Calculated properties

When CrVO3F [Cmcm] is calculated with r2SCAN meta-GGA, the largest on-site spin moment is 2.870 μB.
We ran PBE+U on Pb2MnSb6O18 [R3m] and found that its largest on-site spin moment is 4.690 μB.
When EuCoAl [Pnma] is calculated with PBE+U, the largest on-site spin moment is 6.740 μB.
We ran r2SCAN meta-GGA on the potassium sodium cobalt fluoride K3NaCo2F8 [P-3m1, #164] and found that its largest on-site spin moment is 2.690 μB.
We ran LDA+U on hexagonal Fe$_{2}$Se$_{3}$O$_{9}$ [P6$_{3}$/m] (uniaxial strain ε = -1.5% along [0001]) (remark: not the ground state) and found that its largest on-site spin moment is 4.102 μB.
When rhombohedral Ir$_{3}$VO$_{6}$ [R3] is calculated with DFT-LDA, the largest on-site spin moment is 1.516 μB.
When monoclinic Ba$_{3}$V$_{4}$O$_{9}$ [C2] is calculated with PBE+U, the largest on-site spin moment is 1.890 μB.
We ran PBE+U on monoclinic LiNiRuO$_{4}$ [P2$_{1}$] and found that its largest on-site spin moment is 1.790 μB.
We ran GGA-PBEsol on orthorhombic CrSBr [Pmmn] (FM spin arrangement) and found that its largest on-site spin moment is 2.738 μB. In the lab, CrSBr (Pmmn) shows an ordered moment of 3.09 μB (for Cr, at 1.8 K, by neutron diffraction, on a powder).
We ran HSE06 hybrid DFT on tetragonal Pb$_{2}$MnHgO$_{4}$ [P4/mmm] (under an applied pressure of 2.5 GPa) and found that its largest on-site spin moment is 2.911 μB.
When NaCl-type CrTe is calculated with HSEsol, the largest on-site spin moment is 3.918 μB. Experiment gives CrTe (NiAs type, P63/mmc) an ordered moment of 2.45 μB (for Cr).
When cubic Gd$_{2}$Pt$_{2}$O$_{7}$ [Fd-3m] is calculated with PBE+U, the largest on-site spin moment is 6.840 μB.
We ran r2SCAN meta-GGA on triclinic Co$_{3}$Bi$_{4}$O$_{6}$F$_{6}$ [P1] and found that its largest on-site spin moment is 2.720 μB.
We ran r2SCAN meta-GGA on NaFeSn2O6 [C2/c] (+1.6% biaxial strain in the (001) plane, other dimensions held) (remark: not the ground state) and found that its largest on-site spin moment is 4.124 μB, its energy difference ΔE with respect to the unstrained lattice is 3.655 meV per atom and its avg. in-plane stress (+ = tension) is 2.878 GPa.
When NdO [Fm-3m] is calculated with HSE06 hybrid DFT, the largest on-site spin moment is 3.106 μB.
When cubic NaLaFeTaO$_{6}$ [F-43m] (under an applied pressure of 9 GPa) is calculated with PBEsol+U, the largest on-site spin moment is 4.307 μB.